DFT results

Li<sub>5</sub>PS<sub>4</sub>Cl<sub>2</sub> [Amm2, No. 38] / r²SCAN / atomic volume 18.6 Å³ per atom
K2AlH4F [P4/mmm] / r²SCAN / atomic volume 15.9 Å³ per atom
TlBaNbS4 [Pnma] / r2SCAN+rVV10 / atomic volume 28.5 Å³ per atom
NaLi<sub>2</sub>PdF<sub>8</sub> [P2/m, No. 10] / r²SCAN / atomic volume 11.7 Å³ per atom
Cs<sub>3</sub>HSe<sub>2</sub>O<sub>8</sub> phase III / r²SCAN / atomic volume 19.5 Å³ per atom; vs measured: Cs3HSe2O8 (P21/m): volume = 18.91 Å³/atom (diffraction)
C<sub>3</sub>H<sub>5</sub>N [Pnma, No. 62] / r2SCAN+rVV10 / atomic volume 9.1 Å³ per atom; vs measured: volume = 10.02 Å³/atom (100 K, diffraction)
Mg<sub>2</sub>NbPd<sub>3</sub>Sb<sub>3</sub> [Cc, No. 9] / r²SCAN / atomic volume 20.6 Å³ per atom
Sr<sub>3</sub>Pd<sub>4</sub>Zn<sub>4</sub> [I-43m, No. 217] / r²SCAN / atomic volume 22.0 Å³ per atom